1. Y2Ni16Al in R3m: DFT (r2SCAN) volume 12 Å³/atom
2. C₁₅H₁₅NO₄S in P1̄: r²SCAN+rVV10 volume 9 Å³/atom
3. AuSbSe in Cm: r²SCAN+rVV10 volume 24 Å³/atom
4. ZrAl3-type InPd₃ in I4/mmm: DFT (r2SCAN) volume 16 Å³/atom
5. Au₂SnY in Fm3̄m: DFT (r2SCAN) volume 21 Å³/atom
6. AsCu₂S₄ in I4̄2m: DFT (r2SCAN) volume 20 Å³/atom
7. Ni4CoPdSe8 in F-43m: DFT (r2SCAN) volume 18 Å³/atom
8. Cu₂Ni in C2/m: DFT (r2SCAN) volume 11 Å³/atom
9. LaMg₉Sr₂ in R3̄m: DFT (r2SCAN) volume 29 Å³/atom
10. LaRh₃Si₂ in P6/mmm: DFT (r2SCAN) volume 17 Å³/atom
11. IrLaSn₃ in Pmn2₁: DFT (r2SCAN) volume 26 Å³/atom
12. IrLa₃Sn₃ in C2/m: DFT (r2SCAN) volume 29 Å³/atom
13. HgC₄N₂H₄Cl₂ in Imma: r²SCAN+rVV10 volume 13 Å³/atom; vs experiment: volume 13.50 Å³/atom (293 K, diffraction)
14. Ga₃Ir₄V in I4/mmm: DFT (r2SCAN) volume 14 Å³/atom
15. CrPd₂Pt₉ in P4/mmm: DFT (r2SCAN) volume 15 Å³/atom
16. Ag₂CaCl₆Mg in R3: DFT (r2SCAN) volume 24 Å³/atom
17. MgSr₂Y in P4mm: DFT (r2SCAN) volume 41 Å³/atom
18. La₂Ni₃P₄Ru in P4̄m2: DFT (r2SCAN) volume 16 Å³/atom
19. Cs3KMo2S8 in P-3m1: r²SCAN+rVV10 volume 33 Å³/atom
20. RuZr₃ in P4/mmm: DFT (r2SCAN) volume 20 Å³/atom
21. EuSe in Pm-3m: r²SCAN+rVV10 volume 25 Å³/atom; vs experiment: EuSe (Fm-3m): volume 29.66 Å³/atom (diffraction)
22. Al₅PdRhSr in Imm2: DFT (r2SCAN) volume 19 Å³/atom
23. Cs₅O₆Pu in C2/m: r²SCAN+U volume 24 Å³/atom
24. Y2TeSeS in C2/m: r²SCAN+rVV10 volume 29 Å³/atom